Calculated properties

When Al$_6$IrSi$_2$ in P$\bar{6}$2m, No. 189 is calculated with MACE-MPA-0 (machine-learned potential), the volume is 16.1 Å³ per atom. We ran PBE0 on CdI2-type HfSe$_2$ (ε_[11$\bar{2}$0] = -1.6%, uniaxial) and found that its theoretical band gap is 1.77 eV. Measurements on unstrained HfSe2 (P-3m1) find a band gap of 1.1 eV. We ran HLE16 on CaSb2SnO6 in R3 and found that its mean electronic relative permittivity is 3.677, its long-wavelength refractive index (mean over directions) is 1.918 and its birefringence (extraordinary less ordinary index) is -0.079. We ran r2SCAN+D3(BJ) on NbLaBa$_2$O$_6$ in C2/m, No. 12 and found that its energy of formation is -3.34 eV per atom. We ran DFT (PBEsol) on GaAl$_5$InP$_4$Sb$_3$ in Cm, No. 8 and found that its Vickers hardness (empirical estimate) is 5.354 GPa, its longitudinal speed of sound in a polycrystal is 5.356 km/s, its transverse speed of sound in a polycrystal is 3.000 km/s and its elastic Debye temperature is 343.0 K. When Zr$_3$La in P4/mmm, No. 123 is calculated with DFT (PBEsol) (remark: doubtful), the Drude plasma energy (in the basal plane) is 5.618 eV. We ran DFT (PBEsol) on GaInKNaF$_6$ in F$\bar{4}$3m, No. 216 ([001]–[110] shear strain: +1.5%) (remark: without LO-TO splitting) and found that its top optical phonon is 523 cm⁻¹. We ran r2SCAN meta-GGA on Hf2CrMn3 in R-3m (+0.75% uniaxial strain along [1-100]) (remark: doubtful) and found that its volume is 15.6 Å³ per atom. We ran SevenNet-l3i5 (machine-learned potential) on NiCu$_2$Ta$_4$ in Cmmm, No. 65 and found that its highest zone-centre vibration of the computed cell is 310.0 cm⁻¹ and its energy of mixing from Ta4Cu3 and Ta4Ni3 in the P6/mmm structure is -3.519 meV/atom. When LaBiO2Cl2 in P4mm is calculated with r2SCAN meta-GGA, the lattice constant a is 4.017 Å, the lattice constant c is 7.139 Å, the density is 6.498 g/cm³ and the mean distance to the nearest neighbour is 2.592 Å. When RhBa$_4$AsBrCl in P2/m, No. 10 (ε_[010] = +1%, uniaxial) is calculated with DFT (PBEsol), the energy relative to the unstrained cell is 0.417 meV/atom and the uniaxial stress, positive in tension is 0.390 GPa. We ran r2SCAN meta-GGA on In4GaAs3Sb2 in R3m and found that its energy of formation is -0.27 eV per atom. We ran rVV10 on AgCu$_3$Br$_4$Cl$_4$ in C2/m, No. 12 and found that its mean distance from Ag to its 4 nearest neighbours is 2.597 Å and its mean distance from Cu to its 4 nearest neighbours is 2.379 Å. When SO$_2$ in P1, No. 1 (at a pressure of 0.5 GPa) is calculated with PET-MAD-S 1.6+D3(BJ) (machine-learned potential), the volume is 17.3 Å³ per atom. Measurements on SO2 (Aea2) at ambient pressure find a volume of 18.45 Å³/atom (143 K, diffraction). When Al$_2$Si$_2$O$_7$ in C2/m, No. 12 is calculated with r2SCAN+D4, the volume is 9.7 Å³ per atom. When TiSTe in P-6m2 (at 3 GPa) is calculated with rVV10, the volume is 21.9 Å³ per atom. We ran SevenNet-0 (machine-learned potential) on SrGa2O4 in P21/m and found that its lowest optical phonon at the zone centre (negative if imaginary) is 86.70 cm⁻¹. When Al$_7$Ag in Fm$\bar{3}$m, No. 225 is calculated with DFT (PBEsol), the resistivity at 300 K is 7.3 μΩ cm. We ran vdW-DF-cx on CaRb$_2$Cl$_4$ in I4/mmm, No. 139 and found that its elastic constant C13 is 10.85 GPa, its elastic constant C33 is 47.30 GPa, its elastic constant C44 is 6.97 GPa, its Poisson's ratio (Hill average) is 0.294, its longitudinal speed of sound in a polycrystal is 3.886 km/s and its transverse speed of sound in a polycrystal is 2.098 km/s. We ran r2SCAN meta-GGA on InPt$_2$Ti$_2$Sb in I$\bar{4}$2d, No. 122 and found that its lowest optical phonon at the zone centre (negative if imaginary) is 84.72 cm⁻¹, its mean lattice thermal conductivity at 300 K is 13.50 W/(m K), its lattice thermal conductivity across the c axis at 300 K is 13.74 W/(m K), its lattice thermal conductivity along the c axis at 300 K is 13.01 W/(m K) and its mean lattice thermal conductivity at 300 K with a single isotope of each element is 13.66 W/(m K). We ran HSE06+D3(BJ) on BiAsTe$_2$S in P2/m, No. 10 and found that its theoretical band gap is 0.37 eV. We ran r2SCAN meta-GGA on MgNaBN$_2$ in I$\bar{4}$m2, No. 119 and found that its lattice constant a is 4.081 Å, its lattice constant c is 8.852 Å, its density is 1.940 g/cm³, its mean distance to the nearest neighbour is 1.692 Å and its mean distance from Mg to its 4 nearest neighbours is 2.220 Å. We ran r2SCAN meta-GGA on Ga$_2$InP$_3$ in C2/m, No. 12 and found that its energy of formation is -0.31 eV per atom. When InLiCs$_2$Cl$_6$ in P$\bar{3}$m1, No. 164 (ε_[1$\bar{1}$00] = +1.5%, uniaxial) is calculated with HSE06 hybrid DFT, the lowest optical phonon at the zone centre (negative if imaginary) is 28.89 cm⁻¹.